Calculated properties

When CrTaO4 (chromium tantalate) (space group Cmmm) is calculated with GGA-PBE, the magnetic moment is 0.00 Bohr magnetons per atom.

When Sr2ScVO6 (space group I4/m) is calculated with r²SCAN, the magnetic moment is 0.00 Bohr magnetons per atom.

We ran r2SCAN+rVV10 on half-Heusler ScPdSb (space group F-43m) and found that its G is 52 GPa and its E is 135 GPa.

When nantokite (copper(I) chloride) is calculated with r²SCAN, the crystallographic density Dx is 4.28 g/cm3, the formation energy with respect to competing phases is 53 meV atom⁻¹ and the cohesive energy Ec is 3.15 eV per atom. Experiment gives CuCl (F-43m) a density of 4.14 g/cm³ (γ, zincblende) and a cohesive energy of 143 kcal/mol (four-coordinate structure).

When Nb2P5 (space group C2/m) (metal: Li, role: anode) is calculated with r²SCAN, the mean Li half-cell voltage on discharge to 0.05 V is 0.76 V, the specific capacity Q for Li at potentials ≥ 0.05 V is 1180 mAh/g and the volume change on Li uptake down to 0.05 V is 192 %.

When chalcopyrite copper aluminum disulfide is calculated with GGA-PBE, the bulk modulus K is 80 GPa. Experiment gives CuAlS2 (I-42d) a bulk modulus of 99 GPa (300 K, X-ray diffraction under pressure).

We ran DFT (HSE06) on NiMnS2 (space group R3m) (start: HSE06) and found that its HSE06 band gap before the G0W0 quasiparticle correction is 1.86 eV.

When Na2NiSe2 (space group Cmc21) is calculated with HSE, the computed minimum direct energy gap is 2.46 eV.

We ran r²SCAN on CsAuF6 (space group R-3) and found that its G is 6 GPa and its E is 16 GPa.

When AgGaI4 (space group I-4) is calculated with r2SCAN+rVV10, the magnetic moment is 0.00 Bohr magnetons per atom.

When Mg2VO3 (space group P-3m1) is calculated with r²SCAN, the magnetic moment is 0.00 Bohr magnetons per atom.

We ran r2SCAN+rVV10 on Li2InSb (space group Fm-3m) and found that its magnetic moment is 0.00 Bohr magnetons per atom.

We ran r2SCAN+D3 on GdBi3O4Cl4 (space group Pmm2) and found that its volume is 18.3 Å³/atom.

When FeVO3 (space group R3c) (transition: Néel) is calculated with r2SCAN+U fit to orders, the Curie-Weiss temperature from energy mapping is -893 K.

When FeGaN2 (space group I-42d) is calculated with r2SCAN+rVV10, the enthalpy of formation is -0.39 eV per atom.

We ran r2SCAN+rVV10 on TiFeSb (space group P4/nmm) (spin-restricted) and found that its volume is 16.3 Å³/atom.

When LaCrO4 (lanthanum chromate(V)) (space group I41/amd) (kelvin: 600) is calculated with PBEsol+DMFT on the frontier bands at 600 K, paramagnetic, the paramagnetic band gap from DMFT on the frontier bands is 2.4 eV, the persistent on-site moment m_loc with the frontier bands treated in DMFT is 1 Bohr magnetons and the instantaneous local moment √⟨m_z²⟩ from DMFT for the frontier bands is 1 Bohr magnetons.

We ran r²SCAN on KLiF2 (space group P4/nmm) and found that its magnetic moment is 0.00 Bohr magnetons per atom.

When AlB3O3N(BO3) (space group P-6) is calculated with r²SCAN, the magnetic moment is 0.00 Bohr magnetons per atom.

We ran HSE on NaFePO5 (space group P1) and found that its enthalpy of formation is -1.95 eV per atom.

When ScTa2W3Pt2 (space group P4/mmm) is calculated with GGA-PBE, the magnetic moment is 0.00 Bohr magnetons per atom.

We ran r²SCAN on SrAlSiH (space group P3m1) and found that its enthalpy of formation is -0.53 eV per atom.

We ran HSE on Li8ON2 (space group R-3m) and found that its computed minimum direct energy gap is 3.87 eV and its crystallographic density Dx is 1.81 g/cm3.

When Li4CoMn2N3 (space group C2) is calculated with r2SCAN+rVV10, the volume is 12.0 Å³/atom.

We ran r²SCAN on CePtAl4Ge2 (space group R-3m) and found that its enthalpy of formation is -0.75 eV per atom.

When CrHfF6 (space group I4/mmm) is calculated with r2SCAN+U, the maximum atomic magnetic moment μ_max is 3.17 Bohr magnetons, the saturation magnetization is 0.00 T and the FM stabilisation energy against the most favourable competing order is -1 meV per magnetic atom.

When L12 LaTl3 (space group Pm-3m) is calculated with r²SCAN, the volume is 28.8 Å³/atom.

When RbTi2OTe2 (space group P4/mmm) is calculated with r2SCAN+rVV10, the volume is 24.0 Å³/atom.

We ran r2SCAN+rVV10 on CsK2Cu2Cl7 (space group Ccce) and found that its crystallographic density Dx is 3.18 g/cm3, its formation energy with respect to competing phases is 5 meV atom⁻¹ and its cohesive energy Ec is 3.26 eV per atom.

When SrMg2MnH8 (space group P-3m1) is calculated with r²SCAN, the magnetic moment is 0.00 Bohr magnetons per atom.

When K2AgF6 (space group C2/m) (bands: r2scan, kelvin: 600) is calculated with r2SCAN+DMFT on the frontier bands at 600 K, paramagnetic, the computed electronic gap of the paramagnetic phase from dynamical mean-field theory applied to the frontier bands is 4.2 eV, the persistent local magnetic moment along one axis in the paramagnetic state (frontier-band DMFT) is 1 Bohr magnetons and the instantaneous local moment √⟨m_z²⟩ from DMFT for the frontier bands is 1 Bohr magnetons.

We ran r2SCAN+D4 on monoclinic antimony triiodide and found that its enthalpy of formation is -0.35 eV per atom. When SbI3 (hexagonal, R-3) is measured, the formation enthalpy is -100.4 kJ/mol, or -0.2601 eV/atom (298 K).